K2SiH6 (Fm-3m): calculated and measured properties

Lattice constant a. Calculations give 7.81 Å with DFT-HSE06. In the lab it is 7.843 Å (powder X-ray diffraction).

Highest zone-center phonon (calculated without LO-TO splitting). Calculations give 1819 cm⁻¹ with DFT-r2SCAN, 1723 cm⁻¹ with MACE-MPA-0 (machine-learned potential), 1744 cm⁻¹ with DFT (LDA), 1826 cm⁻¹ with DFT-HSE06 and 1748 cm⁻¹ with DFT-PBEsol. Experiment gives 1739 cm⁻¹ (powder, Raman).